Computed values

When CsHSe (No. 160) is calculated with GGA-PBEsol, the calculated minimum vertical band gap is 2.594 eV.
When orthorhombic NiTiSi (No. 62) is calculated with r²SCAN, the unit-cell parameter a is 6.127 Å, the b-axis lattice constant is 3.641 Å and the c-axis length is 6.967 Å. Experimentally, it has a = 6.139 Å (powder, Guinier X-ray diffraction, on the paper's own axes).
We ran LDA on Pd2Pu (No. 227) (remark: doubtful: it includes the strain energy of another functional's geometry) and found that its E_form is -0.55 eV atom⁻¹.
When a (001)-oriented surface of NbGe (No. 198) (slab thickness = 15.3 Å) is calculated with HISS, the calculated band gap is 0.00 eV.